Computed values

| Formula | Space group | Case | Functional | Isotropic Poisson ratio (VRH) | Longitudinal sound speed in the polycrystalline material [km s⁻¹] | Transverse sound velocity vt of the polycrystalline aggregate [km s⁻¹] | Debye temperature from elastic wave velocities [K] | measured |
|---|---|---|---|---|---|---|---|---|
| cristobalite-type BO4P | - | +1% (100) biaxial strain | GGA-PBEsol | 0.092 | 7.031 | 4.713 | 692.0 | - |
| antifluorite Li2S | - | under 5 GPa pressure | GGA-PBEsol | 0.238 | 7.757 | 4.550 | 628.2 | - |
| CuAu3 | Pm-3m | - | LDA | 0.405 | 3.734 | 1.493 | 201.9 | - |
| SrRh2 | Fd-3m | - | GGA-PBEsol | 0.340 | 4.587 | 2.259 | 285.6 | Debye temperature 250 K (cubic Laves phase C15 (MgCu2 type), ceramic, calorimetric, specific heat) |
| ZnO | F-43m | -2% biaxial strain in the (001) plane | GGA-PBEsol | 0.388 | 5.901 | 2.525 | 374.6 | unstrained ZnO (P63mc): longitudinal speed of sound 6.33 km/s, Debye temperature 440 K (calorimetric, adiabatic calorimetry below 20 K); unstrained ZnO (wurtzite, P63mc): Poisson's ratio 0.357 (single crystal, 293 K, Hill average from single-crystal constants, ultrasonic pulse), transverse speed of sound 2945 m/s, or 2.945 km/s |
| rock-salt MgS | Fm-3m | - | GGA-PBEsol | 0.217 | 7.524 | 4.524 | 575.4 | - |
| rock-salt ClNa | - | under 2 GPa pressure | GGA-PBEsol | 0.281 | 5.049 | 2.788 | 337.9 | ClNa (Fm-3m) at ambient pressure: Poisson's ratio 0.25 (298 K), longitudinal speed of sound 4.666 km/s (isotropic speed), Debye temperature 320 K (from elastic constants); ClNa (halite, Fm-3m) at ambient pressure: transverse speed of sound 2.65 km/s |
| rock-salt InP | - | - | GGA-PBE | 0.287 | 4.660 | 2.548 | 305.7 | InP (F-43m): Poisson's ratio 0.36, transverse speed of sound 3.1 km/s, Debye temperature 422 K (300 K, calorimetric); InP (zincblende, F-43m): longitudinal speed of sound 5.13 km/s (300 K) |